{"formula": "Na2HgSnSe4", "sg": "I-4", "case": "(100) surface, 10.1 Å film", "xc": "r²SCAN", "ionization potential [eV]": 5.52}
{"formula": "Pb3Sn2Se5", "sg": "R-3m", "case": "(11-20) slab, film 8.5 angstroms in thickness", "xc": "HSE", "ionization potential [eV]": 4.74}
{"formula": "Bi2Ge2O7", "sg": "C2/m", "case": "(110) slab, film 5.7 angstroms in thickness", "xc": "EV93", "ionization potential [eV]": 5.99}
{"formula": "KCl3", "sg": "P-1", "case": "(001) surface, 7.6 Å film", "xc": "HSE", "ionization potential [eV]": 7.86}
{"formula": "Ba3RhC3N3", "sg": "P63/m", "case": "(0001) surface, 11.5 Å film", "xc": "HISS", "ionization potential [eV]": 1.84}
{"formula": "Cd2SnGeAs4", "sg": "I-4", "case": "(100) surface, 15.1 Å film", "xc": "GGA-PBEsol", "ionization potential [eV]": 4.74}
{"formula": "Ni2SeS3", "sg": "P-3m1", "case": "sheet, 1 layer", "xc": "optB88-vdW", "ionization potential [eV]": 5.67}
{"formula": "K2HgTe2", "sg": "C2/m", "case": "(010) surface, 3.5 Å film", "xc": "HISS", "ionization potential [eV]": 5.17}
{"formula": "MgO", "sg": "P63mc", "case": "(11-20) slab, film 4.9 angstroms in thickness", "xc": "GGA-PBEsol", "ionization potential [eV]": 5.37, "experiment": "MgO (Fm-3m): ionisation energy = 6.7 eV (MIES)"}
{"formula": "AgGa2AsSe2", "sg": "I-4m2", "case": "(100) slab, film 8.0 angstroms in thickness", "xc": "r²SCAN", "ionization potential [eV]": 4.56}
{"formula": "Y2CBr2", "sg": "R-3m", "case": "2D sheet, 3L", "xc": "r2SCAN+D3(BJ)", "ionization potential [eV]": 5.87}
{"formula": "SnGeIn4Te8", "sg": "C2/m", "case": "2D sheet, 2L", "xc": "r2SCAN+rVV10", "ionization potential [eV]": 5.17}
{"formula": "MgAl2GeN4", "sg": "I-42m", "case": "(100) slab, film 11.3 angstroms in thickness", "xc": "N12-SX", "ionization potential [eV]": 6.54}
{"formula": "MnSnSb2O8", "sg": "Cmmm", "case": "(010) slab, film 6.8 angstroms in thickness", "xc": "HSE", "remark": "not the ground state", "ionization potential [eV]": 6.86}
{"formula": "Rb2PdO2", "sg": "Cmc21", "case": "(010) slab, film 16.8 angstroms in thickness", "xc": "HSE", "ionization potential [eV]": 2.44}
{"formula": "BaCaAsF", "sg": "P4/nmm", "case": "(101) slab, film 8.4 angstroms in thickness", "xc": "GGA-PBEsol", "remark": "doubtful: the cells may differ in a second way, such as a distortion that only some of them made, so their differences needn't come from the stated change", "ionization potential [eV]": 3.46}
{"formula": "KPbF2Br", "sg": "Cmcm", "case": "(100) surface, 8.9 Å film", "xc": "N12-SX", "ionization potential [eV]": 6.85}
{"formula": "Pb5SSe2Te2", "sg": "C2/m", "case": "(010) slab, film 8.8 angstroms in thickness", "xc": "HSEsol", "ionization potential [eV]": 5.04}
{"formula": "SrLaAuSTe2", "sg": "Cmcm", "case": "(010) slab, film 7.2 angstroms in thickness", "xc": "HISS+SOC", "ionization potential [eV]": 4.59}
{"formula": "Cs3F2Cl", "sg": "P-3m1", "case": "(10-10) slab, film 7.6 angstroms in thickness", "xc": "HISS", "ionization potential [eV]": 7.23}
{"formula": "Ga2Al3PAs4", "sg": "R3m", "case": "(11-20) surface, 4.0 Å film", "xc": "SCAN+rVV10", "ionization potential [eV]": 5.79}
{"formula": "Ba2CaFeO6", "sg": "Fm-3m", "case": "(110) slab, film 5.8 angstroms in thickness", "xc": "HSE12s", "remark": "doubtful: this k-mesh is coarse for a metal", "ionization potential [eV]": 5.26}
{"formula": "CaSnO3", "sg": "R-3", "case": "(10-11) surface, 18.2 Å film", "xc": "HISS+SOC", "ionization potential [eV]": 6.67, "experiment": "CaSnO3 (Pnma): ionisation energy = 8.207 eV (film, 17 nm, in situ UPS)"}
{"formula": "LaLuO3", "sg": "P63/mmc", "case": "(11-20) slab, film 7.6 angstroms in thickness", "xc": "r²SCAN", "ionization potential [eV]": 4.55}